DFT results

r2SCAN run on tetragonal Co-Pd-Be-Al compound CoPdBeAl in P4mm finished: net spin moment = 0.00 μB/atom
PBEsol, Reuss's bound at 300 K run on NaTbTl4Pb2 in I4/mmm finished: Reuss lower bound on the bulk modulus at T = 300 K from GGA-PBEsol = 39.9 GPa
r2SCAN, from the optical spectrum run on tetragonal Sr-Mg-Hg compound Sr2Mg2Hg in I4/mmm finished: Drude plasma frequency = 4.81 eV
r2SCAN+rVV10 run on rhombohedral Hg3BO3F in R3m finished: calculated density = 10.39 g/cc, cohesion energy = 3.50 eV per atom
r2SCAN run on tetragonal Ba4GeTe2 in I-42d finished: heat of formation = -1.47 eV per atom
r2SCAN+rVV10 run on orthorhombic potassium copper gallium phosphide K2CuGaP2 in Ibam finished: heat of formation = -0.45 eV per atom
r2SCAN run on trigonal sodium calcium copper phosphide NaCaCu2P2 in P-3m1 finished: volume per atom = 18.5 A^3/atom
r2SCAN+rVV10 run on orthorhombic barium indium bismuth telluride Ba2In13BiTe2 in Cmcm finished: calculated density = 6.78 g/cc, cohesion energy = 3.01 eV per atom, DOS at the Fermi level = 0.34 per eV per atom
r2SCAN run on orthorhombic La-Au compound La3Au in Cmcm finished: heat of formation = -0.46 eV per atom
HSE06 run on wakefieldite (VYO4) finished: computed E_gap = 4.49 eV [observed: band gap = 3.8 eV (zircon, single crystal, optical absorption and reflectance)]
HSE06 run on InSiTe3 in P-31m finished: computed minimum direct band gap = 1.25 eV
r2SCAN run on rhombohedral lithium lanthanum tin sulfide Li3La3Sn2S8 in R3m finished: net spin moment = 0.00 μB/atom